DFT results

RbSO2F (rubidium fluorosulfite) (space group No. 11), biaxial ε∥ = +2%, (001) plane | PBEsol+D3 | volume 18 Å³ per atom [experiment: unstrained RbSO2F (P21/m): volume = 19.46 Å³/atom (diffraction)]
SiO2 (silicon(IV) oxide) (space group No. 182), biaxial ε∥ = +2.4%, (0001) plane | SevenNet-0+D3(BJ) (machine-learned potential) | volume 16 Å³ per atom [experiment: unstrained SiO2 (P3121): volume = 12.58 Å³/atom (diffraction)]
Y2Mn2S7 (space group Fd-3m), spins ferromagnetic | DFT (PBEsol) | volume 19 Å³ per atom
AuCuSn8 (space group No. 21), -1% uniaxial strain parallel to [010] | PBE+D3(BJ) | volume 25 Å³ per atom